Computed values

| compound | symmetry | system | theory | result | lab value |
|---|---|---|---|---|---|
| alpha-BiTaO4 | - | - | rVV10 | unit-cell parameter a 5.743 angstrom; unit-cell parameter b 11.898 angstrom; lattice parameter c 5.033 angstrom | a = 5.638, b = 11.773, c = 4.961 Å (diffraction, on the paper's own axes) |
| OsO4 | C2/c | - | HSE06 hybrid DFT | unit-cell parameter a 9.979 angstrom; unit-cell parameter b 4.954 angstrom; lattice parameter c 9.237 angstrom; β 116.34 ° | - |
| stannite Cu2CdSnSe4 | I-42m | - | BLYP | unit-cell parameter a 6.044 angstrom; lattice parameter c 11.885 angstrom | a = 5.819 Å (tetragonal) |
| Li2In2SiS6 | Cc, No. 9 | - | PBE+D3 | unit-cell parameter a 12.033 angstrom; unit-cell parameter b 6.908 angstrom; lattice parameter c 12.036 angstrom; β 110.55 ° | a = 12.074, b = 7.022, c = 12.08 Å (single crystal, 296 K, single-crystal diffraction, on the paper's own axes) |
| TaFe2 | P6_3/mmc, No. 194 | - | r2SCAN meta-GGA | unit-cell parameter a 4.863 angstrom; lattice parameter c 7.907 angstrom | a = 4.8, c = 7.84 Å (MgZn2 type (C14)) |
| LiBa4Ga5Se12 | P-42_1c, No. 114 | - | LAK | unit-cell parameter a 13.899 angstrom; lattice parameter c 6.645 angstrom | a = 13.591, c = 6.515 Å (93 K, diffraction) |
| Nd3Ni13B2 | P6/mmm, No. 191 | - | B3LYP | unit-cell parameter a 5.060 angstrom; lattice parameter c 11.142 angstrom | a = 5.005, c = 10.904 Å (diffraction) |
| CoTa2O6 | P42/mnm | - | HSE06 hybrid DFT | unit-cell parameter a 4.748 angstrom; lattice parameter c 9.144 angstrom | a = 4.73, c = 9.16 Å (trirutile) |
| Ba3Ta2Se9 | P21/c | - | optB88-vdW | unit-cell parameter a 7.384 angstrom; unit-cell parameter b 12.459 angstrom; lattice parameter c 17.679 angstrom; β 97.28 ° | a = 7.358, b = 12.374, c = 17.593 Å (monoclinic Ba3TM2Se9 type, 273 K, single-crystal XRD, on the paper's own axes) |
| La2O2Te | I4/mmm, No. 139 | - | LAK | unit-cell parameter a 4.180 angstrom; lattice parameter c 13.363 angstrom | a = 4.123, c = 13.096 Å (X-ray diffraction) |
| L12 ScAl3 | Pm-3m, No. 221 | - | vdW-DF-cx | unit-cell parameter a 4.085 angstrom | a = 4.104 Å (cubic) |
| KB6 | Pm-3m, No. 221 | - | PBE+D3 | unit-cell parameter a 4.193 angstrom | a = 4.232 Å |
| orthorhombic CuFe2S3 | - | - | vdW-DF-cx | unit-cell parameter a 6.173 angstrom; unit-cell parameter b 10.755 angstrom; lattice parameter c 6.225 angstrom | a = 6.459, b = 11.104, c = 6.22 Å (orthorhombic cubanite, single crystal, 300 K, Pcmn setting, single-crystal X-ray diffraction, on the paper's own axes) |
| Eu3In2P4 | Pnnm | - | rev-vdW-DF2 | unit-cell parameter a 6.458 angstrom; unit-cell parameter b 15.894 angstrom; lattice parameter c 4.292 angstrom | a = 6.699, b = 16.097, c = 4.271 Å (90 K, diffraction, on the paper's own axes) |
| YAg | Pm-3m | - | revPBE+D3 | unit-cell parameter a 3.576 angstrom | a = 3.62 Å (CsCl type, 298 K) |
| PrNi5 | P6/mmm, No. 191 | - | revPBE | unit-cell parameter a 5.027 angstrom; lattice parameter c 3.999 angstrom | a = 4.948, c = 3.973 Å (CaCu5 type) |
| Pd2ZrGa | Fm-3m | - | vdW-DF3-opt2 | unit-cell parameter a 6.414 angstrom | a = 6.375 Å (polycrystal, powder XRD) |
| cubic SiP2 | - | - | r2SCAN-L | unit-cell parameter a 5.728 angstrom | a = 5.704 Å (cubic pyrite-type, powder X-ray diffraction) |
| orthorhombic Ba2SiO4 | Pnma | - | B3LYP | unit-cell parameter a 7.568 angstrom; unit-cell parameter b 5.901 angstrom; lattice parameter c 10.418 angstrom | a = 7.507, b = 5.811, c = 10.22 Å (powder XRD, on the paper's own axes) |
| orthorhombic PtSi | - | - | BEEF-vdW | unit-cell parameter a 5.693 angstrom; unit-cell parameter b 3.616 angstrom; lattice parameter c 6.029 angstrom | a = 5.61, b = 3.6, c = 5.95 Å (powder, X-ray diffraction, on the paper's own axes) |
| Mn3B4 | Immm, No. 71 | - | r2SCAN meta-GGA | unit-cell parameter a 2.944 angstrom; unit-cell parameter b 3.009 angstrom; lattice parameter c 12.886 angstrom | a = 2.96, b = 3.032, c = 12.86 Å (diffraction, on the paper's own axes) |
| Ba6BiB3S12 | P2_1/c, No. 14 | - | vdW-DF2 | unit-cell parameter a 13.304 angstrom; unit-cell parameter b 21.652 angstrom; lattice parameter c 8.729 angstrom; β 102.15 ° | - |
| KCu4AsS4 | P2_1, No. 4 | - | r2SCAN+D3 | unit-cell parameter a 6.432 angstrom; unit-cell parameter b 6.318 angstrom; lattice parameter c 9.466 angstrom; β 102.45 ° | - |
| rock-salt TmTe | Fm-3m | 4f electrons in the valence | PBE0 | unit-cell parameter a 6.414 angstrom | a = 6.36 Å |
| AuI | P4_2/ncm, No. 138 | - | rVV10 | unit-cell parameter a 4.368 angstrom; lattice parameter c 13.905 angstrom | a = 4.36 Å (AuI type, tetragonal) |
| YbCl2 | Pbca, No. 61 | - | DFT-LDA | unit-cell parameter a 6.438 angstrom; unit-cell parameter b 12.496 angstrom; lattice parameter c 6.716 angstrom | a = 6.7, b = 13.18, c = 6.96 Å (diffraction, on the paper's own axes) |
| Sr2(VO)3(SeO3)5 | Pnma, No. 62 | - | revPBE+D3 | unit-cell parameter a 16.663 angstrom; unit-cell parameter b 10.717 angstrom; lattice parameter c 9.087 angstrom | a = 16.921, b = 10.644, c = 9.059 Å (293 K, diffraction, on the paper's own axes) |
| LiSn2As2 | R-3m, No. 166 | - | SCAN | unit-cell parameter a 3.997 angstrom; lattice parameter c 25.628 angstrom | - |
| half-Heusler DyNiSb | - | - | r2SCAN meta-GGA | unit-cell parameter a 6.308 angstrom | a = 6.298 Å (MgAgAs type (half-Heusler)) |
| Au2HfAl | Fm-3m, No. 225 | - | HSE06 hybrid DFT | unit-cell parameter a 6.566 angstrom | a = 6.55 Å (Cu2AlMn type, from two-phase alloy of this nominal composition, X-ray powder diffraction) |
| Zr2Co | I4/mcm, No. 140 | - | revTPSS | unit-cell parameter a 6.280 angstrom; lattice parameter c 5.439 angstrom | a = 6.367, c = 5.513 Å (CuAl2 type) |
| pyrite-type NiS2 | Pa-3, No. 205 | - | DFT (PBEsol) | unit-cell parameter a 5.518 angstrom | a = 5.687 Å |